Calculated properties

[r2SCAN meta-GGA] TaVC2 (space group P4/mmm), (110) surface, 10.9 Å film: surface energy = 1.50 J/m²
[PET-OMAD-S (machine-learned potential)] alpha-GeTe: volume = 26.1 Å³ per atom; vs measured: GeTe (Fm-3m): volume 27.27 Å³/atom (diffraction)
[DFT-LDA] Fe(111) (space group Fm3̄m), 11.8 Å slab (remark: doubtful): surface energy = 3.57 J/m²; vs measured: Fe (Im-3m): mean surface energy 2.1 J/m² (generally measured just below the melting point)
[PET-MAD-S 1.6 (machine-learned potential)] Ag₂CdLi (space group P4/mmm): formation energy = -0.14 eV per atom